First-principles data

## cubic Cu4YLa [F-43m, #216]
SevenNet-0 (machine-learned potential) results
E_form: -0.14 eV/atom

## A15 V3Ge, -1.5% strain along [001], no Poisson relaxation
HSE06 hybrid DFT results
remark: without LO-TO splitting
highest Γ-point phonon frequency: 305 cm^-1

## FeRuSi8 [Cmmm]
SevenNet-0 (machine-learned potential) results
bulk modulus B0: 111 GPa

## monoclinic GaAlIn2Se4 [C2, #5]
DFT (PBEsol) results
mean atomic volume: 27.4 Å3/atom

## trigonal magnesium orthosilicate (Mg2SiO4) [P-3m1, #164], under biaxial strain of +1% in the (0001) plane
DD-RSH-CAM results
calculated minimum direct band gap: 9.084 eV
measured: unstrained Mg2SiO4 (forsterite, Pnma): band gap 8.7 eV (300 K, normal-incidence specular reflectance)

## cubic ordered Ta0.5Nb0.5Co3 [Fm-3m, #225], under biaxial strain of +3% in the (110) plane, other dimensions fixed
vdW-DF-cx results
average DOS within approximately ±0.2 eV of the Fermi level: 1.096 states/eV per atom
strain energy: 37.21 meV per atom
mean in-plane normal stress in the tension-positive convention: 16.32 GPa

## inverse Heusler NiFe2Si
DFT (PBEsol) results
remark: without LO-TO splitting
highest Γ-point phonon frequency: 324 cm^-1

## ZrSnBr8 [P2]
r2SCAN-L results
remark: doubtful: it includes the strain energy of another functional's geometry
E_form: -1.25 eV/atom

## hexagonal PdSrSb [P63/mmc, #194]
DFT (PBEsol) results
mean atomic volume: 26.5 Å3/atom

## hexagonal AlZr4SiN2 [P-6m2, #187]
r2SCAN+rVV10 results
remark: doubtful: it includes the strain energy of another functional's geometry
E_form: -1.29 eV/atom

## tetragonal Pb2Au2La [I4/mmm, #139]
RPA@r2SCAN results
E_form: -0.30 eV/atom

## rhombohedral CsClF6 [R-3, #148]
TASK results
remark: doubtful
electron effective mass: 5.02 m0

## hexagonal VZrN2 [P-6, #174]
PET-MAD-S 1.6 (machine-learned potential) results
remark: without LO-TO splitting
highest Γ-point phonon frequency: 722 cm^-1

## trigonal Mo3TiSi2C6 [P3m1, #156], [0001] axis strained uniaxially by +1.5%
HSE06 hybrid DFT results
mean atomic volume: 11.9 Å3/atom

## tetragonal SnAl2ZnAs4 [I-42m, #121]
vdW-DF3-opt1 results
electron effective mass: 0.07 m0

## cinnabar-type mercuric oxide, under biaxial strain of +4.5% in the (11-20) plane, other dimensions fixed
BLYP+D3(BJ) results
remark: without LO-TO splitting
highest Γ-point phonon frequency: 568 cm^-1

## trigonal Ti6N2O [P-31m, #162]
BLYP results
remark: doubtful: it includes the strain energy of another functional's geometry
E_form: -1.53 eV/atom

## trigonal GaIn2Na3O6 [P-31m, #162], [0001] axis strained uniaxially by +2%
r2SCAN meta-GGA results
strain energy: 3.228 meV per atom
uniaxial stress (tension positive): 4.270 GPa

## rhombohedral In2Sc2Y3N7 [R-3m, #166]
EV93 results
electron effective mass: 0.45 m0

## tetragonal Pt4Cu [I4/m, #87], under biaxial strain of +0.8% in the (001) plane
HSE06 hybrid DFT results
minimum optical phonon frequency ω_min at the Γ point (imaginary modes negative): 105.4 cm^-1

## hexagonal Zn4MgAg [P-6, #174]
MACE-MPA-0 (machine-learned potential) results
E_form: -0.07 eV/atom

## rhombohedral IrBa [R-3m, #166]
r2SCAN+SOC results
remark: doubtful
magnetic moment: 0.20 μ_B/atom

## tetragonal Ru2La2GeSi [P4mm, #99]
r2SCAN meta-GGA results
minimum optical phonon frequency ω_min at the Γ point (imaginary modes negative): 94.27 cm^-1

## orthorhombic CdCaBaTe3 [Cmcm, #63]
DFT-LDA results
directionally averaged hole effective mass (harmonic mean): 0.373 m0

## trigonal CaSrNI [P-3m1, #164], under biaxial strain of -0.5% in the (0001) plane
MACE-MPA-0+D3(BJ) (machine-learned potential) results
strain energy: 0.478 meV per atom
mean in-plane normal stress in the tension-positive convention: -0.642 GPa

## tetragonal tellurium (Te) [P41, #76]
PET-MAD-S 1.6+D3(BJ) (machine-learned potential) results
remark: without LO-TO splitting
highest Γ-point phonon frequency: 174 cm^-1
measured: Te (hexagonal (trigonal) tellurium, P3121): highest zone-centre phonon 141.1 cm⁻¹ (Raman)

## triclinic Zn4MgTe2Se3 [P1, #1]
r2SCAN meta-GGA results
D_calc: 5.016 g cm⁻³
average nearest-neighbor distance: 2.512 angstrom
length of lattice vector a: 5.912 angstrom
cell length b: 7.216 angstrom
cell length c: 7.232 angstrom
mean interatomic distance between selenium and its 4 nearest neighbouring atoms: 2.494 angstrom

## tetragonal Sn4CdS5 [I4, #79]
DFT (PBEsol) results
D_calc: 5.388 g cm⁻³
average nearest-neighbor distance: 2.742 angstrom
length of lattice vector a: 8.979 angstrom
cell length c: 5.715 angstrom
mean S-site bond distance (CN = 6): 2.847 angstrom

## trigonal Hf3SSe4Te [P3m1, #156], [11-20] axis strained uniaxially by +1%
r2SCAN+D3(BJ) results
remark: without LO-TO splitting
highest Γ-point phonon frequency: 296 cm^-1

## 1:2 ordered perovskite barium calcium tantalate, shear strain of +1.5% between the [1-100] and [11-20] directions
HSE06 hybrid DFT results
calculated bandgap: 4.81 eV

## rhombohedral RhKSe2 [R3m, #160]
r2SCANh results
calculated bandgap: 1.69 eV

## triclinic TlHgF6 [P-1, #2]
r2SCAN+D3(BJ) results
average DOS within approximately ±0.2 eV of the Fermi level: 0.587 states/eV per atom